Q: What does HSE12s give for a (001) slab of germanium ditelluride [No. 15] (t_film = 14.4 Å)?
A: The computed minimum direct energy gap is 1.149 eV.

Task: estimate the r²SCAN+SOC result for a (100) slab of cesium bismuth fluoride CsBi2F7 [No. 65] (t_film = 14.5 Å).
Answer: ionisation energy 6.7 eV

Q: What does DFT (LDA) give for Sn at the In position (SnIn) in Cu4In intermetallic [No. 15] (1 of 6 replaced) (remark: doubtful: it includes the strain energy of another functional's geometry)?
A: The energy of substitution is 0.2 eV.

Task: estimate the BLYP result for antiperovskite PdCo3N.
Answer: DOS within ~0.4 eV of EF 1.133 states/eV per atom, electron spin polarization in an energy window around EF -61.58 % and largest single-site spin moment (m_max) 1.547 Bohr magnetons
Experiment gives PdCo3N (Pm-3m) an ordered moment of 1.2 μB (film, for Co, magnetometry).

Task: estimate the DFT (r2SCAN) result for a (100) slab of cesium silver bismuth chloride CsAgBiCl6 [No. 5] (t_film = 10.7 Å).
Answer: E_surf 0.1 J m-2

Task: estimate the HISS result for Bi at the Si position (BiSi) in A15 Nb3Si (12.5% Bi-doped).
Answer: DOS within ~0.4 eV of EF 0.785 states/eV per atom

Task: estimate the HISS result for a (11-20) slab of PdNi5 intermetallic [No. 187] (t_film = 7.6 Å).
Answer: net magnetic moment μ 0.8 μ_B/atom

Q: What does DFT (PBEsol) give for a neutral I vacancy (site 1 of 2) in NbOBrI2 [C2] (30-atom cell)?
A: The computed width of the largest electronic gap close to EF is 0.575 eV and the computed energy gap between occupied and unoccupied states is 0.208 eV.